Crystal & Space group & System & Theory & Remark & Result & measured \\
\hline
CdSnSb$_2$ & #160 & - & PBE & - & formation energy 0.00 eV/atom & - \\
(1 0 0)-oriented TiPtSi$_2$ surface & #31 & 7.1 Å thick film & LDA & - & work function 4.07 eV & - \\
(0 1 0)-oriented RuCoCuAl$_3$ surface & #38 & 6.2 Å thick film & PBE & - & computed band gap 0.00 eV & - \\
(1 0 0)-oriented Ga$_4$AlAs$_5$ surface & #44 & 4.0 Å thick film & HSE06@PBE & - & computed smallest direct gap 2.265 eV & Al0.2Ga0.8As (alloy, F-43m): band gap = 1.76 eV (film, low temperature, -400 mV bias, photocurrent onset) \\
Nb$_2$AsP & #44 & - & LDA & without LO-TO splitting & highest zone-center phonon frequency 383 cm-1 & - \\
NbS$_2$ & #186 & - & PBE+D3(BJ) & - & lattice constant a 3.315 Å; lattice constant c 11.69 Å; density 4.689 g/cm³; mean distance to the nearest neighbour 2.466 Å; mean spacing of the layers 5.845 Å & NbS2 (rhombohedral, R3m): density = 4.4 g/cm³ (298 K) \\
δ-MoN & #186 & - & PBEsol & - & density of states within about 0.4 eV of the Fermi level 0.401 states/eV per atom & - \\
TaSiC$_2$ & #156 & P substitutional on C ($\mathrm{P_{C}}$) (site 5 of 6), 1 out of 18 & PBE & - & density of states within about 0.4 eV of the Fermi level 0.325 states/eV per atom & - \\
In$_3$AlGa$_2$N$_6$ & #8 & - & GFN1-xTB (tight binding) & - & bulk modulus 86 GPa & - \\
Hf$_2$CO & #166 & - & PBEsol & - & lowest optical phonon at the zone centre (negative if imaginary) 136.7 cm⁻¹ & - \\
Ga$_4$Ta$_3$NbO$_{16}$ & #121 & - & MACE-MPA-0 (machine-learned potential) & - & volume 12.6 Å³/atom & - \\
ThCo$_2$Si$_2$ & #139 & As substitutional on Si ($\mathrm{As_{Si}}$), 1 out of 10 & LDA & doubtful: the average over energy may be far from the value at the Fermi level itself, and can even change the other way & spin polarisation near the Fermi level 7.76 % & - \\
Ag3As & P63/mmc & (0001) surface, 4.8 Å film & PET-OMat-S (machine-learned potential) & - & surface energy 0.53 J/m2 & - \\
In3Al2GaP3As3 & Cm & - & PBEsol & - & shortest distance between two atoms 2.353 Å & - \\
Cd$_4$SeTe$_3$ & #160 & vanadium substitutional on Cd (site 1 of 4), x_V = 25% & r²SCAN+rVV10 & - & computed gap between filled and empty levels 0.000 eV & - \\
In$_3$Ga$_3$P$_2$Sb$_4$ & #8 & - & PBE0 & doubtful: the step to a band edge, which was taken from another method's bands, may not hold here & computed band gap 0.00 eV & - \\
Hf3ZrCN3 & R3m & - & PET-OMAD-S (machine-learned potential) & - & lowest optical phonon at the zone centre (negative if imaginary) 91.81 cm⁻¹ & - \\
TiVCo2Si2 & P21/m & - & MACE-MPA-0 (machine-learned potential) & without LO-TO splitting & highest zone-center phonon frequency 428 cm-1 & - \\
Ta2AsP & Imm2 & - & PBE & - & formation energy -0.73 eV/atom & - \\
Pt$_3$SSe$_5$ & - & P substitutional on S ($\mathrm{P_{S}}$) in a sheet, 1 out of 4 & LDA & doubtful: it includes the strain energy of another functional's geometry & substitution energy 1.14 eV & - \\
CoNiSi4 & R-3m & - & PBEsol & - & lattice constant a 3.769 Å; lattice constant c 18.50 Å & - \\
Pt2Mo-type VNi2 & Immm & (001) surface, 18.8 Å film & PBE & - & work function 4.51 eV & - \\
ZrSi & - & (010) film, about 8 Å thick, with Sn for the outermost Si & PBE & - & computed band gap 0.00 eV & - \\
Al$_2$InP$_2$As & #8 & - & PBE+D3(BJ) & doubtful: it includes the strain energy of another functional's geometry & energy of mixing from In3P2As and Al3P2As in the Cm structure 13.76 meV/atom & - \\
NaBiS$_2$ & #166 & - & B3LYP & - & computed widest gap near the Fermi level 2.608 eV; computed gap between filled and empty levels 2.608 eV & NaBiS2 (alloy, Fm-3m): band gap = 1.4 eV (nanostructure, optical absorption) \\
(0 1 0)-oriented LaYO$_3$ surface & #11 & 7.5 Å thick film & r²SCAN & doubtful: it includes the strain energy of another functional's geometry & surface energy 1.24 J/m2 & - \\
3R-WS$_2$ & #160 & freestanding sheet, 3-layer slab & PBE+D3(BJ) & doubtful & electron affinity 3.85 eV & - \\
(1 1 0)-oriented cubic BAs surface & #216 & 6.8 Å thick film & PBE0@PBE & - & computed band gap 1.85 eV & BAs (cubic, F-43m): band gap = 2.1 eV (single crystal, (110) face, approximate, interior of cleaved surface, p-type, possible tip-induced band bending, scanning tunnelling spectroscopy) \\
Ga3AlP2As2 & Pm & under +1.6% of biaxial strain in the (001) plane (on the ordered crystal's own axes) & WC & - & computed widest gap near the Fermi level 0.832 eV; computed gap between filled and empty levels 0.832 eV & - \\
(0 1 0)-oriented HfTiSi$_4$ surface & #38 & 7.2 Å thick film & PBEsol & - & mean distance to the nearest neighbour 2.487 Å; distance between the film's outermost nuclei 5.947 Å; shortest distance between two atoms 2.376 Å & - \\
(1 1 1)-oriented cubic SrF$_2$ surface & - & 16.6 Å thick film & PET-MAD-S 1.6 (machine-learned potential) & - & surface energy 0.45 J/m2 & surface energy = 0.43 J/m² (single crystal, (111) face, cleavage) \\
WC-type NbN & - & - & PBE & - & lattice constant a 2.961 Å; lattice constant c 2.884 Å & a = 2.95 Å (WC type, Nb-rich limit of homogeneity range) \\